Simulation summary

formula, space group, system, functional, theoretical bandgap energy [eV], experiment
ZnAlAsSe, R3m, -, HISS, 2.85, -
BaRhO6Br, "P312, No. 149", -, revM11, 7.49, -
ordered Zr0.75Ti0.25O2, "I-42m, No. 121", (001) plane strained biaxially by +0.8%, DFT (PBEsol), 3.35, -
C5H5Br3GaN, "P2_1/c, No. 14", -, HSE06+D3(BJ), 4.91, -
C6H5N3OS, "P2_1, No. 4", at 6 GPa, PBEsol+D3(BJ), 1.79, -
Zn2CdHg2Se2Te3, P1, P1 order with 59% unlike pairs, r2SCAN0, 1.75, -
hafnium molybdenum nitride HfMo2N2, "Immm, No. 71", -, HSE06 hybrid DFT, 0.00, -
C2H6N10O2, "P-1, No. 2", (001) plane strained biaxially by -2%, DFT-LDA, 3.38, -
intermetallic AuPd2InSn4, "P-3m1, No. 164", in the AuCu2InSn4 lattice, SOGGA, 0.00, -
ordered InP0.25Sb0.75, "I-42m, No. 121", -, HSE06 hybrid DFT, 0.46, -
KAg2PCl6, "R3, No. 146", "biaxially strained by +3% in the (0001) plane, cell otherwise fixed", DFT (PBEsol), 2.68, -
ordered Mg0.5Hg0.5S, "P3m1, No. 156", -, rMS-RPBEl, 0.99, -
chromium indium silicide Cr6InSi, "Pm-3, No. 200", (001) plane strained biaxially by +1%, DFT (PBEsol), 0.00, -
intermetallic LuIn2, "P6/mmm, No. 191", -, r2SCAN meta-GGA, 0.00, -
Cs2Sr2STe2, "C2/m, No. 12", -, AK13, 4.62, -
double perovskite Ba2UZnO6, -, -, HISS, 4.51, -
Ag2Sb2MnSe6, "C2/m, No. 12", -, HSE06 hybrid DFT, 0.00, -
intermetallic Y2Au6Al, "C2/m, No. 12", -, HSE06 hybrid DFT, 0.00, -
SrFe2Se4, I4/m, +2.4% biaxial strain in the (001) plane, HSE06 hybrid DFT, 0.00, -
ordered Si0.5Sn0.5, "F-43m, No. 216", -, HSE06 hybrid DFT, 1.16, -
Co3Ni2Cu2, C2/m, -, HSE03, 0.00, -
N, "P-1, No. 2", +1.5% uniaxial strain parallel to [010], HSE06+D3(BJ), 8.92, "N2 (Pa-3): optical gap = 8.5 eV (film, 6 K, VUV absorption)"
magnesium scandium oxide Mg2Sc6O, "Fm-3m, No. 225", "biaxially strained by -4.5% in the (110) plane, cell otherwise fixed", HSE06 hybrid DFT, 0.00, -
intermetallic TiPtAl, "P6_3/mmc, No. 194", -, HSE06 hybrid DFT, 0.00, -
beta1-Cu3Al, Fm-3m, -0.75% biaxial strain in the (110) plane, DFT (PBEsol), 0.00, -
C7H3IN4, P21, at 1.5 GPa, HISS, 3.55, -
high-temperature hexagonal BaAl2O4, -, -1.2% uniaxial strain parallel to [0001], HSE06 hybrid DFT, 5.57, unstrained BaAl2O4 (P63): band gap = 5.8 eV (approximate)
InPSTe2, "Imm2, No. 44", at 2 GPa, HSE06 hybrid DFT, 0.00, -
Al3GaS4F4, "P3m1, No. 156", -, rVV10, 3.25, -
indium tin selenide In4SnSe8, "R3m, No. 160", -1.5% uniaxial strain parallel to [1-100], DFT-LDA, 0.00, -
hafnium tin tungsten oxide HfSnW2O10, "Cm, No. 8", in the HfVW2O10 lattice, GW (G₀W₀@r2SCAN), 1.78, -
wolframite-type GaTaO4, -, -, AM05, 3.41, "band gap = 4.61 eV (powder, diffuse reflectance)"